Q: What does GGA-PBEsol give for As1 Mn1 Ru1 (P-62m) (6 GPa)?
A: The length of lattice vector a is 6.385 angstrom, the lattice parameter c is 3.525 angstrom, the calculated density is 9.244 g cm⁻³, the average nearest-neighbor distance is 2.467 angstrom, the shortest bond length from Ru to its first coordination sphere is 2.405 angstrom and the first-shell Ru bond distance (max.) is 2.412 angstrom.
In experiments on As1 Mn1 Ru1 (P-62m) at ambient pressure, a = 6.516, c = 3.614 Å (diffraction).

Task: estimate the r2SCAN+rVV10 result for Pb2ZrTiO6 (P4/mmm) (at 12 GPa).
Answer: harmonic mean of the directional hole effective masses 0.427 mₑ

Task: estimate the PET-OMAD-S (machine-learned potential) result for delta-YH<sub>2</sub> (Fm-3m) (remark: without LO-TO splitting).
Answer: highest-frequency Γ mode without LO–TO splitting 1081 cm⁻¹

Task: estimate the mBJ result for Cd1 Mg1 O6 Zn4 (P2/m) (-1.6% equibiaxial strain in (001)).
Answer: m<sub>e</sub>* 0.31 mₑ

Q: What does PBE+U give for Ag2 Mn1 O6 Si2 (Fdd2)?
A: The maximum spin magnetic moment on a single atom is 4.580 Bohr magnetons.

Task: estimate the GGA-PBE result for wurtzite CdS (P6<sub>3</sub>mc).
Answer: bulk modulus B 53 GPa
In experiments on it, the bulk modulus is 59 GPa (hexagonal, 293 K, polycrystal average from single-crystal data).

Task: estimate the r²SCAN result for Ta3Al (Pm-3n).
Answer: ΔH<sub>f</sub> -0.1 eV atom⁻¹
Experiment gives Ta3Al (phase not stated) a formation enthalpy of -37.2 kJ/mol (298 K, Knudsen effusion mass spectrometry).

Q: What does PBE+D3(BJ) give for HfSn3S2Se6 (P3m1) (+1.6% biaxial strain in the (0001) plane, other dimensions held)?
A: The theoretical band gap is 0.6 eV.

Task: estimate the GGA-PBEsol result for SnPbSi2O8 (Pmmm).
Answer: theoretical minimum vertical band gap 0.838 eV

Q: What does GGA-PBE give for Ag1 Al1 O1 Se1 (Pmm2) (2 GPa)?
A: The mean magnitude of the group velocity on the Fermi surface is 4.959 10⁵ m/s.

Task: estimate the GGA-PBEsol result for NbAg (Pm-3m).
Answer: near-Fermi-level density of states (DOS, window half-width ≈ 0.2 eV) 0.875 states/eV per atom, mean magnitude of the group velocity on the Fermi surface 3.650 10⁵ m/s and ΔE (vs. Pmma phase) 279.8 meV/atom

Task: estimate the PBE+D3(BJ) result for trigonal SbI<sub>3</sub>.
Answer: lowest Γ-point phonon frequency excluding acoustic modes (imaginary reported as negative) 36.30 cm⁻¹, average high-frequency dielectric constant 7.581, direction-averaged n(0) 2.753 and birefringence Δn (n<sub>e</sub> − n<sub>o</sub>) -0.338
As measured, it has an electronic permittivity of 5.3 (in the basal plane), a refractive index of 2.78 (at 589 nm, 298 K) and a size of the birefringence of 0.46 (single crystal, at 700 nm, 295 K, uniaxial negative).

Q: What does GFN1-xTB (tight binding) give for CoNi2Si6 (I4/mmm) (-1% uniaxial strain along [100])?
A: The cell volume per atom is 14 Å3/atom.

Q: What does HSE give for La1 Li1 O6 Ti1 Zr1 (P2/m)?
A: The theoretical minimum vertical band gap is 3.755 eV.

Q: What does WC give for PbSi2N4 (Pm)?
A: The m<sub>e</sub>* is 0.38 mₑ.

Task: estimate the PBE0 result for cubic BaTiO3 (Pm-3m) (+0.5% uniaxial strain along [110]).
Answer: theoretical band gap 3.9 eV
In the lab, unstrained BaTiO3 (Pm-3m) shows a band gap of 3.41 eV (thermal gap from high-temperature equilibrium conductivity (above 600 C), conductivity minimum vs PO2).

Q: What does revPBE+D3 give for ordered Cd<sub>0.75</sub>Zn<sub>0.25</sub>Te<sub>0.5</sub>Se<sub>0.5</sub> (Cmm2) (-0.75% [010] uniaxial strain)?
A: The m<sub>e</sub>* is 0.08 mₑ.

Task: estimate the HSE06@PBE result for cubic BaZrO<sub>3</sub> (Pm-3m).
Answer: theoretical minimum vertical band gap 5.247 eV
As measured, it has a smallest direct gap of 4.89 eV (cubic perovskite, UV-visible transmittance).

Task: estimate the PET-OMAD-S (machine-learned potential) result for rock-salt ScS (Fm-3m) (remark: without LO-TO splitting).
Answer: highest-frequency Γ mode without LO–TO splitting 332 cm⁻¹

Task: estimate the GGA-PBEsol result for Na1 O3 Sb1 (P4/mbm) (remark: doubtful).
Answer: harmonic mean of the directional hole effective masses 1.253 mₑ

Task: estimate the MACE-MPA-0 (machine-learned potential) result for Hf2 O8 Sn1 Zr1 (R3m) (remark: without LO-TO splitting).
Answer: highest-frequency Γ mode without LO–TO splitting 609 cm⁻¹

Task: estimate the r²SCAN result for Ge2 Pt6 Si1 (P-6) ((11-20) in-plane biaxial strain of -2.4%, no out-of-plane cell relaxation) (remark: doubtful).
Answer: strain energy E<sub>s</sub> 24.32 meV/atom

Task: estimate the GGA-PBE result for N2 Ta1 Ti1 (P-6) (+0.75% equibiaxial strain in (0001)).
Answer: near-Fermi-level density of states (DOS, window half-width ≈ 0.4 eV) 0.365 states/eV per atom

Task: estimate the GGA-PBE result for a sheet of Nb2S3Te.
Answer: average nearest-neighbor distance 2.523 angstrom, thickness between the outermost atoms 3.596 angstrom, length of lattice vector a 3.354 angstrom, cell length b 5.969 angstrom and mean distance d<sub>avg</sub> of the 6 nearest atoms from the Nb site 2.570 angstrom

Task: estimate the r²SCAN result for Nb1 O5 Ta1 (Pm) (remark: doubtful: it includes the strain energy of another functional's geometry).
Answer: ΔH<sub>f</sub> -2.9 eV atom⁻¹

Task: estimate the revTPSS result for Al5 In1 N6 (Cm) (remark: doubtful).
Answer: harmonic mean of the directional hole effective masses 0.952 mₑ

Task: estimate the WC result for Cu4 Pt1 (R-3m) (+0.5% equibiaxial strain in (0001)).
Answer: cell volume per atom 12 Å3/atom

Task: estimate the PW91 result for Al1 Ga1 O3 (R-3c).
Answer: cell volume per atom 10 Å3/atom

Q: What does PET-MAD-S 1.6 (machine-learned potential) give for TaNbTe8 (P422)?
A: The arithmetic mean of the Voigt and Reuss shear moduli is 19.36 GPa, the E<sub>Hill</sub> is 47.44 GPa, the elastic constant C<sub>11</sub> is 70.81 GPa, the elastic constant C<sub>12</sub> is 8.57 GPa, the elastic constant C<sub>13</sub> is 5.36 GPa and the elastic constant C<sub>33</sub> is 79.29 GPa.

Q: What does PBE+rVV10L give for an isolated sheet of In6 S1 Se4 Te1 (+0.8% in-plane uniaxial strain perpendicular to the shortest lattice vector)?
A: The theoretical minimum vertical band gap is 1.429 eV.

Task: estimate the RPBE result for ordered Sc<sub>0.5</sub>Al<sub>0.5</sub>N (Pna2<sub>1</sub>) (remark: doubtful: it includes the strain energy of another functional's geometry).
Answer: ΔH<sub>f</sub> -1.3 eV atom⁻¹

Task: estimate the CHGNet 0.3.0 (machine-learned potential) result for In1 O3 Sc1 (P6<sub>3</sub>/mmc) ((10-10) in-plane biaxial strain of +3%, no out-of-plane cell relaxation).
Answer: strain energy E<sub>s</sub> 22.41 meV/atom and average of the two in-plane principal stresses (tension taken as positive) 8.207 GPa